DFT results

Within DFT-HSE06, a 2D sheet of BiI3-type vanadium tribromide (2L) is found to have an ionisation energy of 7.28 eV. Within revPBE+D3(BJ), a 2D sheet of GaSbSe2Te (R3m) (1-layer-thick film) (remark: doubtful) is found to have an ionisation energy of 4.31 eV. Within r2SCAN+D4, lanthanum copper oxyselenide(100) (P4/nmm) (film 8.0 angstroms in thickness) is found to have an ionisation energy of 3.63 eV. Within rev-vdW-DF2, o-hafnium(IV) oxide(100) (Pca2_1) (film 10.5 angstroms in thickness) is found to have an ionisation energy of 7.28 eV. PtSeTe(11-20) (P3m1) (film 3.9 angstroms in thickness) was studied in DFT-PBE, where its ionisation energy equals 4.67 eV. Within HSEsol, a 2D sheet of BiSbTe3 (R3m) (1-layer-thick film) (remark: doubtful) is found to have an ionisation energy of 5.56 eV. Al2InSb3(010) (Imm2) (film 13.5 angstroms in thickness) was studied in HSE06@PBE, where its ionisation energy equals 5.00 eV. Within DFT-PBEsol, Al4AsP3(010) (Cm) (film 3.9 angstroms in thickness) is found to have an ionisation energy of 5.94 eV. The (11-20) surface of Al2O3 (R-3) (9.6 Å film) was studied in DFT-PBEsol, where its ionisation energy equals 7.34 eV. Within DFT-HSE06, the (11-20) surface of Sn3SeTe2 (P-3m1) (8.9 Å film) is found to have an ionisation energy of 4.85 eV. tetragonal indium(II) telluride(101) (I4/mcm) (film 5.5 angstroms in thickness) was studied in DFT-PBE, where its ionisation energy equals 4.62 eV. Within DFT (LDA), tin monocarbide(11-20) (P3m1) (film 3.5 angstroms in thickness) is found to have an ionisation energy of 4.40 eV. Within TPSS, the (11-20) surface of SiGe (P3m1) (7.9 Å film, hydrogen-capped) is found to have an ionisation energy of 4.67 eV. Within DFT-PBE, AlSSeTl(11-20) (R3m) (film 5.5 angstroms in thickness) is found to have an ionisation energy of 5.40 eV. Within PBE+D3, wurtzite aluminium nitride(10-10) (P6_3mc) (film 10.8 angstroms in thickness) is found to have an ionisation energy of 5.65 eV. When AlN (P63mc) is measured, the ionisation energy is 9.5 eV (air-exposed epitaxial film, unchanged after sputter and anneal, synchrotron ARUPS). Within DFT (LDA), PbS2Zn(010) (Cm) (film 7.5 angstroms in thickness) (remark: doubtful: the cells may differ in a second way, such as a distortion that only some of them made, so their differences needn't come from the stated change) is found to have an ionisation energy of 5.53 eV. Within DFT-PBE, the (110) surface of Pb5S4Te (I4/m) (20.1 Å film) is found to have an ionisation energy of 4.21 eV. The (11-20) surface of ZnSiN2 (R3m) (7.6 Å film) was studied in optB88-vdW, where its ionisation energy equals 5.72 eV. Within DFT-PBEsol, a 2D sheet of zirconium triselenide is found to have an ionisation energy of 5.21 eV. wurtzite gallium mononitride(10-10) (film 11.2 angstroms in thickness) was studied in DFT-PBEsol, where its ionisation energy equals 5.76 eV. Experiment gives GaN (P63mc) an ionisation energy of 7.5 eV (p-type; sum of electron affinity and band gap). Within PBE0@PBE, a (11-20) slab of Hg2S5Zn3 (with a thickness of about 8 Å, orientation given in the ordered crystal's own axes) is found to have an ionisation energy of 6.91 eV. The (001) surface of SnS2 (Fd-3m) (5.3 Å film) was studied in PW91, where its ionisation energy equals 5.99 eV. Experimentally, SnS2 (2H polytype, hexagonal layered, P-3m1) has an ionisation energy of 6.44 eV (single crystal, (001) face, 300 K, XPS valence band and secondary electron cut-off). Within r2SCAN+D3(BJ)-ATM, Al2GaInN4(100) (I-4) (film 4.6 angstroms in thickness) is found to have an ionisation energy of 4.58 eV. Within DFT (LDA), HfS3Sn(010) (Pnma) (film 5.5 angstroms in thickness) is found to have an ionisation energy of 5.91 eV. The (010) surface of Hg2Zn3S4Se (Imm2) (4.0 Å film) was studied in DFT-PBEsol, where its ionisation energy equals 5.29 eV. Within LAK, a sheet of Sb2SeTe2 is found to have an ionisation energy of 4.84 eV. Al3As3GaP(010) (Cm) (film 6.0 angstroms in thickness) was studied in DFT-r2SCAN, where its ionisation energy equals 5.62 eV. The (110) surface of chalcopyrite CdGeAs2 (I-42d) (8.6 Å film) was studied in BLYP, where its ionisation energy equals 4.74 eV. As2Ga3P(100) (Imm2) (film 4.0 angstroms in thickness) was studied in revPBE, where its ionisation energy equals 5.17 eV. A (110) film of CdSe (about 9 Å thick, with Te for the outermost Se) was studied in HSE06@PBE, where its ionisation energy equals 5.65 eV. Cd3SSe2(010) (Imm2) (film 19.1 angstroms in thickness) was studied in HSE06@PBE, where its ionisation energy equals 6.33 eV. Within DFT-PBEsol, Mg3O4Zn(110) (P4/mmm) (film 4.2 angstroms in thickness) is found to have an ionisation energy of 4.89 eV.